DFT results

| Formula | Space group | Case | Theory | Remark | Result | measured |
|---|---|---|---|---|---|---|
| hexagonal boron nitride | - | ε_[1-100] = +2%, uniaxial | vdW-DF-cx | - | lowest optical phonon at the zone centre (negative if imaginary) 52.65 cm⁻¹ | - |
| CoPdNi | P3m1 | - | PBEsol | - | volume 12.0 Å³ per atom | - |
| Li3LaBi2 | P-3m1 | - | r²SCAN+D3(BJ)-ATM | - | theoretical band gap 0.38 eV | - |
| Cd4Mg2S5Te | P3m1 | - | PBE | - | mean electron mass 0.15 electron masses | - |
| Ti2Mo2CN3 | Imm2 | sheared by +4.5% between the [001] and [100] axes | PBE | - | theoretical band gap 0.00 eV | - |
| Pd4SiGe3 | I4mm | -2.4% uniaxial strain along [100] | PBE | - | lattice constant c 10.47 Å; density 8.969 g/cm³; mean distance to the nearest neighbour 2.555 Å; shortest distance from Pd to its first shell of neighbours 2.514 Å; longest distance from Pd to its first shell of neighbours 3.039 Å; mean transverse strain 0.573 % | - |
| Cu3SbTe4 | Pm-3m | - | PBEsol | - | density 7.447 g/cm³; mean distance to the nearest neighbour 2.841 Å; lattice constant a 5.682 Å; mean distance from the Cu site to its 6 nearest neighbours 2.841 Å | - |
| Mg2VP2O9 | I4cm | - | PBE+U | - | largest spin moment on one atom 1.100 μB | - |
| GeSiO4 | Cmmm | sheared by +1.12% between the [001] and [100] axes | HSE06 | - | theoretical band gap 5.12 eV | - |
| FeNiB2 | Amm2 | +1.2% uniaxial strain along [010] | PET-OMat-S (machine-learned potential) | - | volume 8.0 Å³ per atom | - |
| Nb3AsP2 | Cm | - | PBE | - | volume 16.5 Å³ per atom | - |
| VHfCN | R3m | - | MACE-MPA-0 (machine-learned potential) | - | lowest optical phonon at the zone centre (negative if imaginary) 105.5 cm⁻¹ | - |
| Hf2ZrV2Se10 | R3m | - | PBE | doubtful: the average over energy may be far from the value at the Fermi level itself, and can even change the other way | density of states within about 0.4 eV of the Fermi level 0.412 states/eV per atom | - |
| magnesium silicon nitride | P3m1 | external pressure of 12 GPa | PBEsol | without LO-TO splitting | top optical phonon 1087 cm⁻¹ | MgSiN2 (wurtzite-derived orthorhombic, Pna21) at ambient pressure: highest zone-centre phonon 1026 cm⁻¹ (powder, Raman) |
| NbWMo2Se8 | Pmm2 | under biaxial strain of +3% in the (010) plane, other dimensions fixed | PBE+D3(BJ) | - | mean distance to the nearest neighbour 2.557 Å; shortest distance from W to its first shell of neighbours 2.553 Å; longest distance from W to its first shell of neighbours 2.560 Å | - |
| NbWReS6 | - | 2D slab, uniaxial strain of -1% in the sheet plane, transverse to the shortest primitive vector | PBE | - | ionization potential 5.73 eV | - |
| HfPtS2Se2 | Pm | - | LDA | - | theoretical band gap 0.31 eV | - |
| MnCu2 | Pnma | +4.5% uniaxial strain along [100] | LDA | - | density of states within about 0.4 eV of the Fermi level 0.738 states/eV per atom; largest spin moment on one atom 3.079 μB | - |
| SrTi2SnO6 | P4/mmm | - | PBEsol | - | energy of formation -2.77 eV per atom | - |
| Mg2Ni | Fm-3m | - | LDA | - | energy of formation 0.06 eV per atom | Mg2Ni (P6222): formation enthalpy -39.7 kJ/mol (by calorimetry) |
| Mn4SeTe3 | P-6m2 | - | PBEsol | not the ground state | energy of formation -0.02 eV per atom | - |
| Sn3SiGe4 | Cm | under biaxial strain of +1% in the (001) plane, other dimensions fixed | r²SCAN | - | energy relative to the unstrained cell 2.214 meV/atom; mean in-plane stress, positive in tension 1.307 GPa | - |
| Zn4STe2Se | Pmm2 | - | MACE-MPA-0 (machine-learned potential) | - | volume 25.8 Å³ per atom | - |
| zirconium diselenide | P-3m1 | uniaxially strained by +2% along [1-100], zero transverse strain | MACE-MPA-0+D3(BJ) (machine-learned potential) | - | energy relative to the unstrained cell 3.183 meV/atom; uniaxial stress, positive in tension 2.033 GPa | - |